r2SCAN+rVV10 gives bcc Fe a spin moment of Fe of 2.80 μB. Measurements on it find an ordered moment of 2.22 μB (bcc, for Fe, polarised neutron diffraction).
r2SCANh predicts that orthorhombic Cs2SO4 (remark: the highest polar mode's) has a TO phonon at Γ of 1155 cm⁻¹.
PBE0 gives CsYCdSe3 (space group No. 63) (based on the r²SCAN-rVV10 crystal structure) a calculated band gap of 3.80 eV. As measured, it has an optical gap of 2.54 eV (for light along the 11.1 Å axis, at an unstated temperature, by optical absorption, on a single crystal).
r2SCAN+D4 gives AlB2-type TaB2 (space group P6/mmm) a bulk modulus of 322 GPa. When TaB2 (P6/mmm) is measured, the bulk modulus is 336.3 GPa (AlB2-type hexagonal, powder, equation of state from high-pressure X-ray diffraction).